Computed values

[DFT (r2SCAN)] ordered Ga0.75Al0.25As [P3m1, #156], neutral Al antisite on the Ga site (site 3 of 6), 48 atoms per supercell: average outward displacement of the defect's nearest neighbors = -0.001 angstrom, largest displacement of a host atom = 0.004 angstrom
[hybrid DFT (HSE06)] Ti4CN3 [Cmmm, #65], F incorporated on the N sublattice (site 1 of 2), 8.33% F-doped: density of states N(E) averaged over approximately EF ± 0.4 eV = 0.286 states/eV per atom
[r2SCAN+rVV10] SiSb4Te7 [P-3m1, #164], Bi incorporated on the Si sublattice, substitution level 1/4: substitutional energy = -0.34 eV
[r2SCAN+rVV10] Al2CoHf [P4/mmm, #123], neutral Co interstitial, 32 atoms per supercell: density of states N(E) averaged over approximately EF ± 0.4 eV = 0.459 states/eV per atom, spin polarization near EF = -12.00 %, largest on-site spin moment = 1.172 μ_B
[r2SCAN0] triclinic cupric tungstate (remark: not the ground state): calculated occupied-unoccupied gap = 4.391 eV, largest on-site spin moment = 0.822 μ_B; vs measured: ordered moment = 0.67 μB (for Cu)
[SevenNet-l3i5 (machine-learned potential)] ordered Hf0.5Ti0.5Ni4 [P4/m, #83]: incompressibility = 195 GPa
[DFT-PBEsol] CoIrV2Si2 [Pm, #6], neutral vanadium-site vacancy (site 1 of 8), 48 atoms per supercell: calculated occupied-unoccupied gap = 0.000 eV
[BEEF-vdW] Sr4SbBr5(100) surface [C2/m, #12], d_slab = 9.2 Å: IP = 3.98 eV
[DFT-PBEsol] β-Ge3N4 [P63/m], Sc substituting for Ge, 1 in 12: substitutional energy = -0.93 eV
[WC] Ag4Hg2SiGeS8 [Pm] (remark: doubtful: it includes the strain energy of another functional's geometry): mixing enthalpy with respect to Pmn21 Ag2HgSiS4 and Pmn21 Ag2HgGeS4 = 0.390 meV/atom
[DFT (r2SCAN)] PbMgF6 [R-3, #148]: lattice parameter a = 5.185 angstrom, cell parameter along the c axis = 14.16 angstrom, density = 5.220 g/cm^3, ⟨dNN⟩ = 1.994 angstrom, minimum nearest-neighbour distance = 1.982 angstrom; vs measured: a = 5.25, c = 13.96 Å
[PET-OMAD-S (machine-learned potential)] Sn4Ni2Pd [R-3m, #166], neutral Sn interstitial, 28-atom supercell, elemental reference states: defect formation energy = 1.14 eV
[hybrid DFT (HSE06)] ordered In0.25Ga0.25Al0.5P(100) surface [I-42m, #121], d_slab = 5.6 Å: calculated minimum vertical band gap = 1.793 eV
[DFT (r2SCAN)] ordered In0.5Al2.5N2P [Cm, #8], Fe incorporated on the Al sublattice (site 3 of 5), substitution level 1/15: density of states N(E) averaged over approximately EF ± 0.4 eV = 0.080 states/eV per atom, spin polarization near EF = -34.64 %, M_tot per cell = 3.573 μ_B, largest on-site spin moment = 3.312 μ_B
[hybrid DFT (HSE06)] SnPb4Se2Te3(010) surface [Imm2, #44], d_slab = 12.6 Å: calculated band gap Eg = 1.40 eV
[DFT (LDA)] Y3LaAs4 [Cmmm, #65], neutral Y-site vacancy (site 1 of 2), 48-atom supercell, elemental reference states (remark: doubtful: it includes the strain energy of another functional's geometry): defect formation energy = 6.79 eV